First-principles data

antiperovskite Cr3GaN / PBE (remark: without LO-TO splitting) / top optical phonon: 647 cm-1
GaZnAlO4 (space group R3m) / PET-MAD-S 1.6 (machine-learned potential) (remark: without LO-TO splitting) / top optical phonon: 750 cm-1
Ba2AgSb (space group Fm-3m), +1% biaxial strain in the (110) plane, other dimensions held / MACE-MPA-0 (machine-learned potential) (remark: without LO-TO splitting) / top optical phonon: 88 cm-1
In2GaAlS6 (space group P-6m2) / r2SCAN (remark: without LO-TO splitting) / top optical phonon: 446 cm-1
Ni2Ag3Al3 (space group P4mm) / MACE-MPA-0 (machine-learned potential) (remark: without LO-TO splitting) / top optical phonon: 305 cm-1
La2SSe2 (space group P-6m2), +1.2% equibiaxial strain in (10-10) / PBE (remark: without LO-TO splitting) / top optical phonon: 306 cm-1
ordered Sn0.5Ge0.5 (space group P63mc), +0.8% strain applied along the [11-20] axis / GFN1-xTB (tight binding) (remark: without LO-TO splitting) / top optical phonon: 235 cm-1
hexagonal close-packed elemental magnesium, -1.2% equibiaxial strain in (11-20) / PBE (remark: without LO-TO splitting) / top optical phonon: 245 cm-1; vs measured: unstrained Mg (hcp, P63/mmc): highest zone-centre phonon 7.23 THz (290 K, Γ3+ mode, from force-constant fit to measured phonon data)
TiWNb5Ru7 (space group Amm2) / PET-OMat-S (machine-learned potential) (remark: without LO-TO splitting) / top optical phonon: 256 cm-1
Ta2WCrP4 (space group P3m1) / SevenNet-l3i5 (machine-learned potential) (remark: without LO-TO splitting) / top optical phonon: 417 cm-1
Mg2SnTiO6 (space group P4mm) / SevenNet-l3i5 (machine-learned potential) (remark: without LO-TO splitting) / top optical phonon: 829 cm-1
CaGa2Al2 (space group C2/m) / SevenNet-l3i5 (machine-learned potential) (remark: without LO-TO splitting) / top optical phonon: 364 cm-1
alpha-quartz beryllium difluoride (space group P3121) / PBE (remark: without LO-TO splitting) / top optical phonon: 847 cm-1
InBNP (space group P3m1), at 5 GPa / PET-OMAD-S+D3(BJ) (machine-learned potential) (remark: without LO-TO splitting) / top optical phonon: 948 cm-1
YAlN2 (space group R-3m) / PBEsol (remark: without LO-TO splitting) / top optical phonon: 671 cm-1
cubic lead(II) zirconate (space group Pm-3m), 4 GPa / PBEsol (remark: without LO-TO splitting) / top optical phonon: 589 cm-1
CaMg4Y (space group F-43m) / MACE-MPA-0 (machine-learned potential) (remark: without LO-TO splitting) / top optical phonon: 290 cm-1
NiPtAg2Ru4 (space group P4/mmm) / PET-OMat-S (machine-learned potential) (remark: without LO-TO splitting) / top optical phonon: 249 cm-1
SiO2 (space group P6322), at 8 GPa / PBE (remark: without LO-TO splitting) / top optical phonon: 1313 cm-1; vs measured: SiO2 (P42/mnm) at ambient pressure: highest zone-centre phonon 966.2 cm⁻¹ (Raman)
PbO, sheet / SevenNet-0 (machine-learned potential) (remark: without LO-TO splitting) / top optical phonon: 440 cm-1
cubic diamond (carbon) / PBEsol (remark: without LO-TO splitting) / top optical phonon: 1309 cm-1; vs measured: highest zone-centre phonon 1333 cm⁻¹ (diamond, single crystal, confocal micro-Raman)
TiTaRu2 (space group P4/mmm), 8 GPa / MACE-MPA-0 (machine-learned potential) (remark: without LO-TO splitting) / top optical phonon: 291 cm-1
Ba2YBiO6 (space group Fm-3m), constrained to the Ba2YNbO6 lattice / PET-OMAD-S (machine-learned potential) (remark: without LO-TO splitting) / top optical phonon: 756 cm-1
titanium monoaluminide (TiAl) (space group P-6m2), under biaxial strain of +2% in the (0001) plane, other dimensions fixed / LDA (remark: without LO-TO splitting) / top optical phonon: 336 cm-1
GaBP2 (space group R3m), -1.6% equibiaxial strain in (0001) / PBE (remark: without LO-TO splitting) / top optical phonon: 713 cm-1
LiAg2Sb (space group Fm-3m) / PBE (remark: without LO-TO splitting) / top optical phonon: 224 cm-1
4H-cadmium(II) telluride / PBEsol (remark: without LO-TO splitting) / top optical phonon: 158 cm-1; vs measured: CdTe (F-43m): highest zone-centre phonon 141 cm⁻¹ (Raman scattering)
Na3NbS4 (space group P-43m) / PBEsol (remark: without LO-TO splitting) / top optical phonon: 441 cm-1
RuNi (space group P4/mmm), +4.5% shear strain between [001] and [100] / LDA (remark: without LO-TO splitting) / top optical phonon: 266 cm-1
Al5InN6 (space group P31m) / r²SCAN+D3(BJ)-ATM (remark: without LO-TO splitting) / top optical phonon: 782 cm-1
TaSi (space group P63/mmc), 3 GPa / MACE-MPA-0 (machine-learned potential) (remark: without LO-TO splitting) / top optical phonon: 451 cm-1
TiMo3S8 (space group P-6m2) / GFN1-xTB (tight binding) (remark: doubtful: it relaxed to a cell whose proportions differ from the given one's by over 8%; without LO-TO splitting) / top optical phonon: 403 cm-1